{"formula": "tetragonal LaPd8Cu4", "sg": "I4/mmm", "xc": "DFT (r2SCAN)", "shear modulus [GPa]": 51, "Young's modulus [GPa]": 137}
{"formula": "YAg3O4", "sg": "Pm-3n", "xc": "r2SCAN, with independent particles", "film's extinction coefficient k at 248 nm": 1.31, "film's refractive index n at 248 nm": 2.16}
{"formula": "orthorhombic AuGe2", "sg": "Pnnm", "xc": "DFT (r2SCAN)", "root-mean-square Fermi velocity [10⁵ m/s]": 10.09, "plasma frequency along a [eV]": 6.24, "plasma frequency along b [eV]": 3.82, "plasma frequency along c [eV]": 6.72}
{"formula": "tetragonal Ag2CdSiTe4", "sg": "I-42m", "xc": "AMSET without the carriers' screening of phonons (r2SCAN's bands fitted to HSE06's, with spin-orbit coupling)", "mobility of holes at 600 K by AMSET [cm²/(V s)]": 41, "peak power factor with holes at 600 K by AMSET [μW/(cm K²)]": 14.7, "Seebeck coefficient with 10¹⁹ holes per cm³ at 600 K by AMSET [μV/K]": 349, "peak figure of merit with holes at 600 K for an assumed lattice": 0.56, "mobility of holes at 600 K by AMSET along the second-best axis [cm²/(V s)]": 42, "rate at which polar phonons scatter holes in the pure crystal at 600 K [per ps]": 68.8}
{"formula": "ZnAs2", "sg": "P21/c", "xc": "r2SCAN's bands fitted to HSE06's (with spin-orbit coupling)", "band gap of the bands used, in HSE06 with spin-orbit coupling [eV]": 0.93}
{"formula": "ZnAlSbTe", "sg": "Pmm2", "xc": "hybrid DFT (HSE06)", "calculated band gap [eV]": 1.3}
{"formula": "columbite-type MgV2O6", "xc": "strained cells' levels (r2SCAN, without spin-orbit coupling)", "electrons' deformation potential [eV]": 0.9}
{"formula": "monoclinic InAl2P3", "sg": "Cc", "xc": "G0W0 with spin-orbit coupling", "calculated band gap [eV]": 2.6}
{"formula": "cubic GaNb3N4", "sg": "Pm-3m", "xc": "DFT (r2SCAN)", "ratio of the second-greatest to the greatest of the three principal plasma energies": 1, "share of sunlight that a flat surface absorbs [%]": 16, "transmittance of daylight through a film 10 nm thick [%]": 44, "plasmonic quality −ε1/ε2 at 800 nm": 2.80, "reflectance at 800 nm [%]": 90}
{"formula": "BaY2ZnO5", "sg": "I4/mcm", "xc": "DFT (r2SCAN)", "formation energy [eV/atom]": -3.1}
{"formula": "hexagonal CaCuP", "sg": "P6_3/mmc", "xc": "DFT (r2SCAN)", "volume [Å³/atom]": 18}
{"formula": "tetragonal Zr4NbN4", "sg": "I4/m", "xc": "isotropic Eliashberg theory in r2SCAN", "superconducting temperature by isotropic Eliashberg theory [K]": 1.9}
{"formula": "monoclinic Sc6CN2", "sg": "C2/m", "xc": "DFT (r2SCAN)", "resistivity at 300 K of a square wire 8 nm wide in r2SCAN, with any correction for spin-orbit coupling [μΩ cm]": 31.0, "Drude lifetime of the electrons at 300 K in r2SCAN, with any correction for spin-orbit coupling [fs]": 19.0, "phonon-limited resistivity at 77 K by Ziman's formula in r2SCAN, with any correction for spin-orbit coupling [μΩ cm]": 1.95, "plasma energy in r2SCAN [eV]": 2.85, "rise of the phonon-limited resistivity with temperature at 300 K in r2SCAN, with any correction for spin-orbit coupling [% per K]": 0.446, "ratio of the highest to the lowest resistivity by direction in r2SCAN, with any correction for spin-orbit coupling": 5.99}
{"formula": "orthorhombic InAl2N3", "sg": "Cmc2_1", "xc": "DFT (r2SCAN)", "bulk modulus [GPa]": 186}
{"formula": "Sc3AuO", "sg": "Imma", "case": "(211) surface", "xc": "DFT (r2SCAN)", "surface energy [J/m2]": 1.7}
{"formula": "CuPO3F", "sg": "P21/c", "measured": "CuPO3F (P-1): volume = 13.04 Å³/atom (120 K, diffraction)", "xc": "r2SCAN+U", "volume [Å³/atom]": 13}